formula & space group & system & method & calculated largest energy gap near the Fermi level [eV] & calculated E$_{gap}$ (HOMO-LUMO) [eV] & experiment \\
\hline
wurtzite CdS & P63mc & Ga substituting for Cd, 1 in 18 & r2SCAN meta-GGA & 1.540 & 0.000 & undoped CdS (wurtzite, P63mc): band gap 2.41 eV (direct) \\
GaAl$_{3}$O$_{6}$ & R3 & Si$_{\mathrm{Al}}$ center (site 3 of 3), dopant: Si, 16.7% & r2SCAN meta-GGA & 3.998 & 0.000 & GaAl3O6 (alloy, R-3c): band gap 7.88 eV (film, XPS energy-loss onset) \\
LiCH$_{3}$S$_{3}$ & Pna2$_{1}$ & neutral V$_{\mathrm{C}}$ center, simulation box of 64 atoms & PBE+D3(BJ) & 1.666 & 1.666 & - \\
CaMg$_{2}$As$_{2}$ & P-3m1 & Si$_{\mathrm{As}}$ center, 1 out of 12 & HSE06 hybrid DFT & 1.539 & 0.000 & - \\
Ga$_{5}$AlAs$_{6}$ & P3m1 & neutral Al$_{\mathrm{Ga}}$ center (site 3 of 5), simulation box of 36 atoms & revPBE+D3 & 0.851 & 0.851 & - \\
Sc$_{2}$TaNbO$_{8}$ & P2 & neutral V$_{\mathrm{O}}$ center (site 3 of 4), simulation box of 24 atoms & r2SCANh & 3.438 & 1.417 & - \\
Al4Te2SeS & - & I substituting for S in a sheet, 1 in 4 & PBE+rVV10L & 1.115 & 0.000 & - \\
W$_{4}$Se$_{7}$Te & Cm & - & PBE0@PBE & 1.903 & 1.903 & - \\
Zn$_{3}$Al$_{2}$S$_{6}$ & R3 & P$_{\mathrm{S}}$ center (site 4 of 4), dopant: P, 16.7% & r2SCAN meta-GGA & 3.259 & 0.000 & - \\
CdZn$_{5}$S$_{6}$ & P3m1 & - & PBE+D3(BJ) & 1.709 & 1.709 & - \\
CdZnSnGeO$_{6}$ & R3 & - & HSE06 hybrid DFT & 3.108 & 3.108 & - \\
cristobalite-type BPO4 & I-4 & As substituting for P, 1 in 5 & HSE06@PBE & 7.897 & 7.897 & - \\
BaCdPF & P4/nmm & - & r2SCAN+D3(BJ)-ATM & 1.452 & 1.452 & - \\
Cd$_{5}$SeTe$_{4}$ & Cm & - & optB88-vdW & 0.376 & 0.376 & Cd5SeTe4 (alloy, F-43m): band gap 1.43 eV (photoluminescence) \\
Li2TaNbO6 & R3 & - & LAK & 4.135 & 4.135 & - \\
Hf3ZrO8 & Amm2 & neutral O vacancy (site 5 of 6), 24-atom cell & DFT-LDA & 2.808 & 1.155 & - \\